| compound | space group | system | method | result | experiment |
|---|---|---|---|---|---|
| Ti2Ta2Si3Ge | Pmm2 | +1.2% biaxial strain in the (001) plane | GGA-PBEsol | a-axis lattice constant 3.509 Å; unit-cell edge length b 7.733 Å; lattice parameter c 4.555 Å; density ρ 8.257 g/cm³; average nearest-neighbor distance ⟨dNN⟩ 2.597 Å; minimum distance from Si to its nearest neighbors 2.573 Å | - |
| SnHfO4 | Pnc2 | on the lattice of SnGeO4 | HSE06@PBE | computed energy gap 5.6 eV | - |
| InGa3Al2N6 | P3m1 | -2.25% biaxial strain in the (0001) plane | HSE06@PBE | computed energy gap 2.1 eV | - |
| bcc K | - | - | revPBE | bulk modulus 3 GPa | bulk modulus = 3.1 GPa (bcc, 298 K) |
| MoRe | Cmm2 | - | GGA-PBE | computed energy gap 0.0 eV | MoRe (phase not stated): band gap = 0 eV (a metal, no gap) |
| TlCl | Fm-3m | - | PET-OMAD-S (machine-learned potential) | longitudinal sound velocity vl (polycrystalline) 2.214 km s⁻¹; S-wave velocity of the polycrystalline material 0.986 km s⁻¹; Debye temperature from elastic constants 104.6 K | TlCl (CsCl type, Pm-3m): longitudinal speed of sound = 2.271 km/s (298 K, Hill average from single-crystal constants, ultrasonic pulse), transverse speed of sound = 1.159 km/s (298 K, Hill average from single-crystal constants, ultrasonic pulse); TlCl (Pm-3m): Debye temperature = 124 K |
| Li2HfWO6 | R3 | +3.6% uniaxial strain along [0001], other dimensions held | HSE06@PBE | computed energy gap 4.8 eV | - |
| NaCl-type LaS | - | - | PBE+D3 | atomic volume 25 Å³/atom | volume = 25.08 Å³/atom (diffraction) |